Simulation summary

formula; symmetry; system; functional; volume per atom [A^3/atom]; lab value
HfTi3Mo2; Imm2; -; PBE; 17.7; -
monoclinic NbI2Cl; C2/m; -; r2SCAN+rVV10; 31.0; -
trigonal Li3BiSeI4; P-3m1; -; r2SCAN+D4; 32.9; -
Ra2LaBiO6; R-3; -; r²SCAN; 17.6; -
tetragonal AgO; P4_2/mmc; nonmagnetic calculation; PBE; 15.1; AgO (C2/c): volume = 13.31 Å³/atom (diffraction)
orthorhombic CdInBr3; Cmcm; -; r2SCAN+rVV10; 29.6; -
AlOCl; Pmmn; -; r2SCAN+rVV10; 14.7; volume = 16.71 Å³/atom (diffraction)
hexagonal CsNdO2; P6_3/mmc; -; PBE; 20.6; volume = 20.03 Å³/atom (diffraction)
anti-PbO-type CoSe; -; -; r2SCAN+rVV10; 18.4; CoSe (P63/mmc): volume = 15.12 Å³/atom (diffraction)
trigonal Cs2PbSnI6; P-3m1; -; HSE06; 50.2; -
orthorhombic AuSi2P3; Imm2; -; r²SCAN; 19.1; -
tetragonal NaCuZnTe2; I-4m2; -; r²SCAN; 25.4; -
trigonal Au3In3Sn4Bi2; P3m1; -; r²SCAN; 26.6; -
orthorhombic Ti2WC3; Immm; -; r²SCAN; 10.1; -
monoclinic Cs2GaBi; C2/c; -; PBE; 49.3; -
hexagonal Sr3Pt2Sn3; P-62m; -; r²SCAN; 29.9; -
hexagonal La4NiPtSb4; P-6m2; -; r²SCAN; 28.8; -
rhombohedral Li3YI6; R-3; -; r2SCAN+rVV10; 32.8; -
tetragonal YMnSi; P4/nmm; -; r²SCAN; 19.3; -
rock-salt NaBr; Fm-3m; -; r2SCAN+rVV10; 25.6; volume = 26.65 Å³/atom (305 K, diffraction)
PtO2; Cmmm; no spin; r2SCAN+rVV10; 12.5; -
cubic perovskite RbPbBr3; -; -; HSEsol; 40.4; -
trigonal KNiTeO6; P312; -; r2SCAN+rVV10; 14.3; -
tetragonal Ca2ZrF8; I-42m; -; r²SCAN; 13.8; -